First-principles data

BaS2 (Immm) by TASK -> calculated band gap 1.8 eV [lab value: BaS2 (C2/c): optical gap = 2.7 eV (give or take 0.1, taken as an indirect gap, at room temperature, from a Tauc plot of transmittance, on a polycrystalline film)]
Y3PdAg2 (P4/mmm) by DFT (PBEsol) -> compression modulus 83 GPa
Mo2IrRh (P4/mmm) by DFT (PBEsol) -> average volume per atom 14 Å3/atom
CoGaLa₂ (R3m) by DFT-LDA -> average Fermi velocity 2.316 10⁵ m/s
Hg₂Se₃TeZn₂ (Cm), (001) in-plane biaxial strain of +2.4% by DFT (PBEsol) (remark: without LO-TO splitting) -> maximum zone-center phonon frequency (no LO-TO splitting) 202 1/cm
Bi₄Pd₄Zr₃ (I4̄2m) by r2SCAN meta-GGA -> average electron effective mass 0.27 m_e
BiCsS₂ (R3m) by PBEsol+D3(BJ) -> average electron effective mass 0.22 m_e
GeN₂Sn (P6₃/mmc) by DFT (PBEsol) (remark: without LO-TO splitting) -> maximum zone-center phonon frequency (no LO-TO splitting) 721 1/cm
HfSe₄Sn₂Te₄Zr (C2/m) by r2SCAN+D3(BJ) -> average distance d_avg from Hf to the 6 nearest atoms 2.868 Å, average distance d_avg from Zr to the 6 nearest atoms 2.887 Å
CdHfN2 (R-3m), on the lattice of ZnHfN2 by LAK -> calculated band gap 1.3 eV
Li2SrS2 (P-3m1) by DD-r2SCANH -> calculated direct band gap 5.726 eV
MoTe₄Zr (Pmmn) by r2SCAN meta-GGA (remark: doubtful: it includes the strain energy of another functional's geometry) -> enthalpy of formation -0.5 eV/atom
AsGa₂In₃P₄ (Imm2) by DFT (PBEsol) -> enthalpy of formation -0.3 eV/atom
B2 MnRh by DFT (PBEsol) (remark: not the ground state) -> density of states within about 0.4 eV of the Fermi energy 1.176 states/eV per atom, maximum zone-centre vibrational frequency of the computational cell 209.4 1/cm, maximum spin magnetic moment on a single atom 3.422 μB [lab value: MnRh (tetragonal CuAu (L1_0) type, P4/mmm): ordered moment = 2.3 μB (for Mn, 77 K, neutron diffraction)]
AgBO₂ (C2/m) by AFQMC -> atomisation energy per atom 5.213 eV/atom
Au₇Cu (Fm3̄m) by r2SCAN meta-GGA -> ρ(300 K) 4 μΩ-cm
SeTeTi (P3̄m1) by r2SCAN+rVV10 -> density of states within about 0.2 eV of the Fermi energy 0.406 states/eV per atom
wurtzite CdO (P6₃mc), -1% axial strain in the [11̄00] direction by DFT (PBEsol) -> lowest zone-center optical phonon frequency (negative if imaginary) 52.96 1/cm
MoSe₁₂W₃ (R3̄) by GFN1-xTB (tight binding) -> average volume per atom 21 Å3/atom
Zr4B2SnGe (P-6m2) by r2SCAN-L -> enthalpy of formation -0.6 eV/atom
Al₂BaTe₄ (Cccm) by r2SCAN meta-GGA -> ρ_calc 4.593 g/cm^3, average nearest-neighbor distance ⟨dNN⟩ 2.771 Å, a 6.753 Å, b 12.24 Å, c lattice constant 12.28 Å, mean Te-site bond distance (CN = 2) 2.637 Å
Al₆GaP₇ (R3m) by r2SCAN meta-GGA -> enthalpy of formation -0.7 eV/atom
RuSi₂YZn (I4̄m2) by LDA (VWN) -> density of states within about 0.2 eV of the Fermi energy 0.690 states/eV per atom
CaCu₂ScSi₂ (P3̄m1) by HSE06 hybrid DFT -> enthalpy of formation -0.6 eV/atom